DFT results

With DFT-r2SCAN, we obtain for CsCl-type ZrCu (remark: doubtful) a net magnetic moment of 0.00 μB/atom. Calculations on orthorhombic Ni2CoFe (Pmm2, #25) (biaxially strained by -3% in the (001) plane) with DFT-PBE yield a net magnetic moment of 1.34 μB/atom. With DFT-PBEsol, we obtain for hexagonal Fe2Y (P63/mmc, #194) (biaxially strained by +0.75% in the (0001) plane) a net magnetic moment of 0.95 μB/atom. When unstrained Fe2Y (Fd-3m) is measured, the saturation moment per atom is 0.97 μB. With DFT-r2SCAN, we obtain for K4NiV2O6 (C2/m) a net magnetic moment of 0.00 μB/atom. With DFT-PBEsol, we obtain for monoclinic cuprous chromite (C2/m, #12) (biaxially strained by -0.5% in the (001) plane) a net magnetic moment of 0.00 μB/atom. Calculations on rhombohedral GaAlNd2O6 (R-3, #148) ((0001) in-plane biaxial strain of +3%, no out-of-plane cell relaxation) with PW91 yield a net magnetic moment of 0.60 μB/atom. With DFT-PBEsol, we obtain for ErNbC2 (R-3m) a net magnetic moment of 0.69 μB/atom. Calculations on tetragonal V2AgLaO6 (P4/mmm, #123) (external pressure of 8 GPa) with DFT-PBE yield a net magnetic moment of 0.13 μB/atom. With PBE+U, we obtain for rhombohedral Al2Fe15Gd2 (R-3m, #166) a net magnetic moment of 0.74 μB/atom. Calculations on cubic FePd3 (Pm-3m, #221) (cell parameters taken from Co3Fe) with DFT-r2SCAN yield a net magnetic moment of 1.08 μB/atom. In experiments on unstrained FePd3 (Cu3Au type, Pm-3m), the saturation moment per atom is 1.1 μB (atomically ordered, low temperature). Calculations on a freestanding sheet of NiIBr (strained +4% along both in-plane axes) with DFT-PBE yield a net magnetic moment of 0.67 μB/atom. Calculations on L10 MnGa (P4/mmm) with DFT-PBE yield a net magnetic moment of 1.24 μB/atom. Calculations on MgCr2O4 (Fd-3m) (at 5 GPa) with r2SCAN+rVV10 yield a net magnetic moment of 0.86 μB/atom. With DFT-PBEsol, we obtain for cubic BiCoTi (F-43m, #216) (cell parameters taken from ZrCoBi) a net magnetic moment of 0.00 μB/atom. Calculations on VCuCl2F (C2/m) with DFT-r2SCAN yield a net magnetic moment of 0.00 μB/atom. With DFT-PBE, we obtain for monoclinic VTi2WO8 (C2/m, #12) ((010) in-plane biaxial strain of +1%, no out-of-plane cell relaxation) a net magnetic moment of 0.24 μB/atom. With DFT (LDA), we obtain for orthorhombic Ni7Fe3Mn2 (Fmmm, #69) (biaxially strained by -1% in the (001) plane) a net magnetic moment of 1.36 μB/atom. Calculations on magnetite (ferroferric oxide) (Fd-3m, #227) (biaxially strained by -2.4% in the (001) plane) with DFT-PBE (remark: not the ground state) yield a net magnetic moment of 1.83 μB/atom. Measurements on unstrained Fe3O4 (magnetite, Fd-3m) find a saturation moment per atom of 0.586 μB (0 K). With DFT-PBEsol, we obtain for monoclinic CoPt2MnB2 (Cm, #8) a net magnetic moment of 0.66 μB/atom. Calculations on hexagonal manganese bismuth (P63/mmc, #194) (external pressure of 1.5 GPa) with DFT (LDA) yield a net magnetic moment of 1.45 μB/atom. Experiment gives MnBi (P63/mmc) a net moment of 2.05 μB/atom (at 5 K, by magnetometry, on a single crystal). With revPBE, we obtain for L12 Fe3Pt (Pm-3m) a net magnetic moment of 2.13 μB/atom. In experiments on it, the saturation moment per atom is 2.2 μB (Cu3Au (L1_2) type, ordered, extrapolated to 0 K, magnetization). With DFT-r2SCAN, we obtain for trigonal SnVS4 (P3m1, #156) (biaxially strained by -2.25% in the (0001) plane) a net magnetic moment of 0.17 μB/atom. With DFT-r2SCAN, we obtain for rhombohedral V3LiCs2F12 (R-3m, #166) a net magnetic moment of 0.33 μB/atom. Calculations on Ba5NiSn3O12 (P31m) with PBE+U yield a net magnetic moment of 0.10 μB/atom.